Calculated properties

compound & symmetry & case & experiment & method & V/N [Å³ per atom] \\
\hline
Cu₂ZnSnS₄ & I-4, tetragonal & under uniaxial strain of -0.8% in the [001] direction & unstrained Cu2ZnSnS4 (I-4): volume 20.02 Å³/atom (293 K, diffraction) & PET-MAD-S 1.6 (machine-learned potential) & 19.9 \\
Zr₂TiPdSi₄ & Pm, monoclinic & (001) biaxial strain, ε = -1.2% & - & PET-MAD-S 1.6 (machine-learned potential) & 16.4 \\